DFT results

r2SCAN meta-GGA gives Zn2HfO4 (Cmmm) (remark: doubtful: two programs disagree under PBEsol; without LO-TO splitting) an ω_max(Γ) of 692 cm^-1. PET-OMat-S (machine-learned potential) gives Sr3Fe2PbO9 (P-3m1, trigonal) (remark: without LO-TO splitting) an ω_max(Γ) of 669 cm^-1. r2SCAN meta-GGA predicts that Cu2IrZn (P4/mmm, tetragonal) (remark: without LO-TO splitting) has an ω_max(Γ) of 239 cm^-1. r2SCAN meta-GGA gives TiSi3O8 (P2/m) (remark: without LO-TO splitting) an ω_max(Γ) of 953 cm^-1. SevenNet-l3i5 (machine-learned potential) gives Ag2Au2SnPbO4 (C2, monoclinic) (remark: without LO-TO splitting) an ω_max(Γ) of 508 cm^-1. SevenNet-l3i5 (machine-learned potential) predicts that GeSn9 (R3m) (-1.5% biaxial strain in the (0001) plane) (remark: without LO-TO splitting) has an ω_max(Γ) of 198 cm^-1. DFT (PBEsol) gives TaTiRu3 (Cmcm, orthorhombic) (remark: without LO-TO splitting) an ω_max(Γ) of 294 cm^-1. PET-MAD-S 1.6 (machine-learned potential) gives MgPbF6 (Fm-3m, cubic) (remark: without LO-TO splitting) an ω_max(Γ) of 621 cm^-1. DFT (PBEsol) predicts that In6NP2As3 (P3m1, trigonal) ((0001)-plane biaxial strain: -2%) (remark: without LO-TO splitting) has an ω_max(Γ) of 493 cm^-1. r2SCAN meta-GGA predicts that MnRh2Al3 (P4/mmm, tetragonal) ((001) biaxial strain, ε∥ = +1.5%, ε⊥ = 0) (remark: without LO-TO splitting) has an ω_max(Γ) of 383 cm^-1. r2SCAN meta-GGA gives SiO2 (I-42d) (remark: without LO-TO splitting) an ω_max(Γ) of 1131 cm^-1. In the lab, SiO2 (P42/mnm) shows a highest zone-centre phonon of 966.2 cm⁻¹ (Raman). MACE-MPA-0 (machine-learned potential) predicts that Au3AgZn2 (P4/mmm, tetragonal) (remark: without LO-TO splitting) has an ω_max(Γ) of 151 cm^-1. MACE-MPA-0 (machine-learned potential) predicts that Ag2BiGaSe4 (I-4, tetragonal) (remark: without LO-TO splitting) has an ω_max(Γ) of 185 cm^-1. DFT (PBEsol) predicts that ordered Si0.5Sn0.5 (Cm, monoclinic) (P = 3 GPa) (remark: without LO-TO splitting) has an ω_max(Γ) of 476 cm^-1. HISS gives yttrium niobate (P2/c, monoclinic) (+2.4% uniaxial deformation along [100]) (remark: without LO-TO splitting) an ω_max(Γ) of 837 cm^-1. When unstrained YNbO4 (M fergusonite (monoclinic), C2/c) is measured, the highest zone-centre phonon is 832 cm⁻¹ (Raman-active modes only, Raman spectroscopy). HSE06 hybrid DFT gives BaCaNi2Si2 (P4mm, tetragonal) (remark: without LO-TO splitting) an ω_max(Γ) of 353 cm^-1. HISS gives NiSn2 (Fm-3m, cubic) (remark: without LO-TO splitting) an ω_max(Γ) of 173 cm^-1. PET-OMat-S (machine-learned potential) gives Y2Co2In (Immm, orthorhombic) (constrained to the Y2Ir2In lattice) (remark: without LO-TO splitting) an ω_max(Γ) of 216 cm^-1. HSE06 hybrid DFT gives Mo2RhCo (Pmmm, orthorhombic) (remark: without LO-TO splitting) an ω_max(Γ) of 255 cm^-1. r2SCAN meta-GGA predicts that TlMgRhI6 (P312, trigonal) (remark: without LO-TO splitting) has an ω_max(Γ) of 213 cm^-1. vdW-DF3-opt1 gives α-tungsten(VI) oxide (P4/nmm, tetragonal) (under +4.5% shear between [001] and [110]) (remark: without LO-TO splitting) an ω_max(Γ) of 1038 cm^-1. r2SCAN+D3(BJ) gives V2TiReS8 (Pmm2, orthorhombic) (remark: without LO-TO splitting) an ω_max(Γ) of 459 cm^-1. HSE06 hybrid DFT predicts that tantala (Cmmm, orthorhombic) (P = 3 GPa) (remark: without LO-TO splitting) has an ω_max(Γ) of 885 cm^-1. MACE-MPA-0 (machine-learned potential) predicts that Zr2CoNi (P21/m, monoclinic) (remark: without LO-TO splitting) has an ω_max(Γ) of 191 cm^-1.